{"compound": "orthorhombic GeSe", "system": "using the r2SCAN-rVV10 relaxed structure", "method": "HSE06 with spin-orbit coupling", "computed energy gap [eV]": 1.3, "experiment": "band gap = 1.0 eV (single crystal, optical absorption)"}
{"compound": "MgZn2-type Os2Sc", "method": "PBEsol", "volume per atom [Å³ per atom]": 16}
{"compound": "Pb2KCl5", "space_group": "P21/c, monoclinic", "method": "PBE", "remark": "it relaxed far from the starting structure", "ΔHf [eV/atom]": -1.4}
{"compound": "zinc-blende ZnSe", "space_group": "F-43m, cubic", "method": "HSEsol", "high-frequency relative permittivity": 6.15, "experiment": "electronic permittivity = 5.8"}
{"compound": "SnSr2S3F2", "space_group": "Pnma, orthorhombic", "method": "r2SCANh", "volume per atom [Å³ per atom]": 21, "experiment": "volume = 20.79 Å³/atom (diffraction)"}
{"compound": "AlTi2C MAX phase", "method": "rVV10", "bulk modulus [GPa]": 138, "experiment": "bulk modulus = 144 GPa (polycrystal, ultrasonic speeds of sound)"}
{"compound": "CdSb", "space_group": "Pbca, orthorhombic", "method": "r2SCAN", "c33 [GPa]": 74.8, "c44 [GPa]": 15.0, "c66 [GPa]": 23.4}
{"compound": "CdBiO2Cl", "space_group": "P21/m, monoclinic", "method": "r2SCAN, corrected for spin-orbit coupling", "ΔHf [eV/atom]": -1.3}
{"compound": "A15 GaCr3", "space_group": "Pm-3n, cubic", "method": "r2SCAN+D4", "ΔHf [eV/atom]": 0.0, "experiment": "formation enthalpy = -47.1 kJ/mol (give or take 0.019, by high-temperature direct synthesis calorimetry)"}
{"compound": "Heusler TiRu2Si", "method": "r2SCAN0", "ΔHf [eV/atom]": -1.3}
{"compound": "tetragonal scheelite BiVO4", "space_group": "I41/a", "method": "HSE06", "computed Eg^dir [eV]": 3.49}
{"compound": "cubic Co3O4", "method": "HSE06+D3", "remark": "D3 may have made this false", "maximum phonon frequency at Γ with the non-analytical term correction [cm-1]": 760}
{"compound": "zinc-blende CdTe", "system": "using the r2SCAN-rVV10 relaxed structure", "method": "r2SCAN with spin-orbit coupling, by independent particles and with the shift to HSE06's gap, where absorption reaches 1 per μm", "computed optical gap [eV]": 1.38, "experiment": "band gap = 1.44 eV"}
{"compound": "ZnErCsTe3", "space_group": "Cmcm, orthorhombic", "method": "PBE0", "volume per atom [Å³ per atom]": 37, "experiment": "volume = 35.01 Å³/atom (153 K, diffraction)"}
{"compound": "K2Au2SnS4", "space_group": "P-1", "method": "revPBE", "ΔHf [eV/atom]": -0.7}
{"compound": "lorandite (TlAsS2)", "method": "PBE+D3", "remark": "D3 may have made this false", "computed Eg^dir [eV]": 1.74, "experiment": "band gap = 2.25 eV (lorandite, single crystal, polarized optical spectroscopy)"}
{"compound": "Bi3CsSe5", "space_group": "Pnma, orthorhombic", "method": "PBE", "cell length a [Å]": 23.229, "length of lattice vector b [Å]": 4.225, "c lattice constant [Å]": 12.575, "experiment": "a = 22.74, b = 4.171, c = 12.472 Å (293 K, diffraction, on the paper's own axes)"}
{"compound": "hcp Re", "method": "RPBE", "longitudinal sound speed [km/s]": 5.33, "transverse sound velocity [km/s]": 2.88, "Debye temperature (ΘD) [K]": 386, "experiment": "longitudinal speed of sound = 5.3 km/s, transverse speed of sound = 2930 m/s (hcp), Debye temperature = 430 K (hcp)"}
{"compound": "orthorhombic CuGeO3", "space_group": "Pmma", "method": "r2SCAN, with HSE06's ε∞", "static relative permittivity": 6}
{"compound": "α-KHF2", "method": "rVV10", "remark": "without LO-TO splitting", "highest phonon wavenumber at q = 0 (without LO–TO splitting) [cm-1]": 1395, "experiment": "highest zone-centre phonon = 1450 cm⁻¹ (infrared absorption between 90 and 293 K)"}
{"compound": "columbite-type Nb2NiO6", "method": "PBE+D3", "remark": "D3 may have made this false", "computed Eg^dir [eV]": 1.36, "experiment": "band gap = 2.2 eV (columbite-type orthorhombic)"}
{"compound": "stibnite-type Bi2S3", "method": "PET-OMATPES (a learned potential that was trained on r2SCAN), at its own relaxed structure and not DFT's", "ΔHf [eV/atom]": -0.4, "experiment": "formation enthalpy = -143 kJ/mol (298 K)"}
{"compound": "Bi4Ge3O12", "space_group": "I-43d, cubic", "method": "LDA", "ΔHf [eV/atom]": -1.7}
{"compound": "orthorhombic SiS2", "method": "LDA", "cell length a [Å]": 5.749, "length of lattice vector b [Å]": 8.648, "c lattice constant [Å]": 5.507, "experiment": "a = 5.564 Å (structure determination, on the paper's own axes)"}
{"compound": "GaTi2N", "space_group": "P63/mmc, hexagonal", "method": "r2SCAN", "volume per atom [Å³ per atom]": 13}
{"compound": "Heusler Co2TiSn", "space_group": "Fm-3m", "method": "optB86b-vdW", "cell length a [Å]": 6.042, "experiment": "a = 6.073 Å (L2_1)"}
{"compound": "WAl6Ca4O16", "space_group": "I-43m, cubic", "method": "r2SCAN0", "cell length a [Å]": 9.324, "experiment": "a = 9.29 Å (diffraction)"}
{"compound": "Ba3Tb2P4S16", "space_group": "Pbcn", "system": "on the r2SCAN structure", "method": "DD-RSH-CAM", "remark": "4f levels left out", "computed Eg^dir [eV]": 4.13}
{"compound": "K3SbS4", "space_group": "Cmc21, orthorhombic", "method": "revPBE+D3", "remark": "the highest polar mode's", "TO phonon frequency at Γ [cm-1]": 363}
{"compound": "VCu2RbS4", "space_group": "Ama2, orthorhombic", "method": "HSE06+D3", "computed Eg^dir [eV]": 2.26, "experiment": "band gap = 1.45 eV (optical measurement)"}
{"compound": "Na2Zn3Se4O12", "space_group": "C2/c, monoclinic", "method": "PBE", "ΔHf [eV/atom]": -1.2}
{"compound": "ZnB12O14(OH)10", "space_group": "P21/c", "method": "vdW-DF-cx", "ΔHf [eV/atom]": -2.0}